Formula	Space group	Case	Functional	Remark	Highest-frequency Γ mode without LO–TO splitting [cm-1]	experiment
As₂K₄Zn	R3̄m	+1% (0001) biaxial strain	PET-MAD-S 1.6 (machine-learned potential)	without LO-TO splitting	334	-
CGe₂	I4₁/amd	-	PET-OMAD-S (machine-learned potential)	without LO-TO splitting	596	-
AgZn2	I4/mcm	-	SevenNet-0 (machine-learned potential)	without LO-TO splitting	208	-
m-lanthanum orthoniobate	-	-	DFT-PBEsol	without LO-TO splitting	785	highest zone-centre phonon 803.4 cm⁻¹ (monoclinic fergusonite, powder, 300 K, Raman spectroscopy)
Li₃Sb (trilithium antimonide)	Fm3̄m	-	DFT-PBEsol	without LO-TO splitting	341	-
C₃HfTi₂	I4/mmm	-	DFT-PBEsol	without LO-TO splitting	678	-
BeHgS₂	R3m	-	PET-OMAD-S (machine-learned potential)	without LO-TO splitting	592	-
anatase-type zirconium(IV) oxide	-	-	DFT-PBEsol	without LO-TO splitting	616	ZrO2 (monoclinic, P21/c): highest zone-centre phonon 757 cm⁻¹ (highest Raman-active mode, Raman spectroscopy)
coloradoite (mercury(II) telluride)	-	-	DFT-PBEsol	without LO-TO splitting	111	HgTe (zinc blende, F-43m): highest zone-centre phonon 116 cm⁻¹ (film, 1.5 K, resonant Raman scattering)
Al₂GaN₃	I4̄m2	-	DFT-PBEsol	without LO-TO splitting	765	-
B₃N₂P	Imm2	-	DFT-PBEsol	without LO-TO splitting	992	-
CMoSiW	P3m1	-	DFT-PBEsol	without LO-TO splitting	617	-
L12 Cu₃Pd	Pm3̄m	-	DFT-PBEsol	without LO-TO splitting	250	-
C₂SiTa	P4̄m2	-	PET-OMAD-S (machine-learned potential)	without LO-TO splitting	750	-
CaAl2Si2-type As₂BaCd₂	-	-	DFT-PBEsol	without LO-TO splitting	165	-
zinc-blende beryllium selenide	-	-	DFT-PBEsol	without LO-TO splitting	510	BeSe (F-43m): highest zone-centre phonon 501 cm⁻¹ (film, Raman scattering)
GaBP2	P3m1	-	DFT-PBEsol	without LO-TO splitting	708	-
β-cristobalite silicon(IV) oxide	I4̄2d	-	DFT-PBEsol	without LO-TO splitting	1109	SiO2 (rutile (stishovite), P42/mnm): highest zone-centre phonon 967 cm⁻¹ (Raman scattering)
CuIr	P4/mmm	-	DFT-PBE	without LO-TO splitting	237	-
cubic Laves phase Au₂Na	-	-	SevenNet-0 (machine-learned potential)	without LO-TO splitting	191	-
rock-salt rubidium fluoride	-	-	DFT-PBEsol	without LO-TO splitting	147	highest zone-centre phonon 156 cm⁻¹ (far-infrared reflection)
Ag₂CdS₂	P3̄m1	-	DFT-PBEsol	without LO-TO splitting	252	-
ZrSiS (zirconium silicon sulfide)	P4/nmm	-	DFT-PBEsol	without LO-TO splitting	363	highest zone-centre phonon 347 cm⁻¹ (tetragonal PbFCl-type, single crystal, 300 K, Raman spectroscopy)
TaAs (tantalum monoarsenide)	I4₁md	-	DFT-PBEsol	without LO-TO splitting	259	highest zone-centre phonon 260.9 cm⁻¹ (non-centrosymmetric body-centred tetragonal, single crystal, 300 K, polarized Raman scattering)
NbTi3N4	P4/mmm	-	GFN1-xTB (tight binding)	without LO-TO splitting	458	-
CdZnTe2	R3m	-	DFT-PBEsol	without LO-TO splitting	176	-
Ga₂Y	P6/mmm	-	PET-OMAD-S (machine-learned potential)	without LO-TO splitting	275	-
NiRhAl2	P4/mmm	-	revPBE	without LO-TO splitting	390	-
CsPS₄Zn	I4̄	-	PET-OMat-S+D3(BJ) (machine-learned potential)	without LO-TO splitting	491	-
ordered chalcopyrite zinc tin diphosphide	-	-	DFT-PBEsol	without LO-TO splitting	350	-
STe₂Zn₃	I4̄m2	-	Stillinger-Weber (force field)	without LO-TO splitting	414	-
chalcopyrite LiGaTe2	I-42d	-	PET-OMAD-S (machine-learned potential)	without LO-TO splitting	325	highest zone-centre phonon 340 cm⁻¹ (Raman and infrared spectra)